Computed values

HfTi4Mn (C2/m), -2.4% biaxial strain in the (001) plane by PBEsol => lowest optical phonon at the zone centre (negative if imaginary) 107.9 cm⁻¹
MoSi2-type Au2Al (I4/mmm) by mBEEF => volume 15.9 Å³ per atom
SrNiSi3 (Fmm2) by r²SCAN => lattice constant a 5.907 Å, lattice constant b 5.900 Å, lattice constant c 9.770 Å, density 4.498 g/cm³, mean distance to the nearest neighbour 2.490 Å, mean distance from Ni to its 5 nearest neighbours 2.335 Å
Mg3ZnO4 (Pmmm), -3% uniaxial strain along [010] by PBEsol => calculated band gap 2.93 eV
Nb4Se3S5 (Cm) by vdW-DF2 (remark: doubtful: it includes the strain energy of another functional's geometry) => formation energy -1.10 eV per atom
Li2PbO3 (C2/c) by r²SCAN (remark: doubtful) => lattice constant c 6.156 Å; vs expt.: a = 5.45, b = 9.26, c = 5.48 Å (on the paper's own axes)
HfTiRuZn (I4/mmm) by HISS => density of states within about 0.2 eV of the Fermi level 0.208 states/eV per atom, shear modulus (Hill average) 95.52 GPa, Young's modulus (Hill average) 241.5 GPa, elastic constant C11 325.8 GPa, elastic constant C12 98.46 GPa, elastic constant C13 119.9 GPa
PtNi (R-3m), -1% biaxial strain in the (11-20) plane by SevenNet-l3i5 (machine-learned potential) (remark: without LO-TO splitting) => highest zone-center phonon 278 cm⁻¹
YLuZnIn (I4/mmm) by SevenNet-l3i5 (machine-learned potential) (remark: doubtful: it relaxed to a cell whose proportions differ from the given one's by over 8%) => bulk modulus 60 GPa
Hf4ZnAlC2 (P-6m2) by SevenNet-0 (machine-learned potential) => shear modulus (Hill average) 51.30 GPa, Young's modulus (Hill average) 135.3 GPa, elastic constant C11 204.7 GPa, elastic constant C12 80.68 GPa, elastic constant C13 96.28 GPa, elastic constant C33 166.2 GPa
BaHfN2O8 (C2/m) by SevenNet-0+D3(BJ) (machine-learned potential) => volume 13.4 Å³ per atom
Al4Pt2GaGe (P-6m2) by SevenNet-l3i5 (machine-learned potential) => lowest optical phonon at the zone centre (negative if imaginary) -96.35 cm⁻¹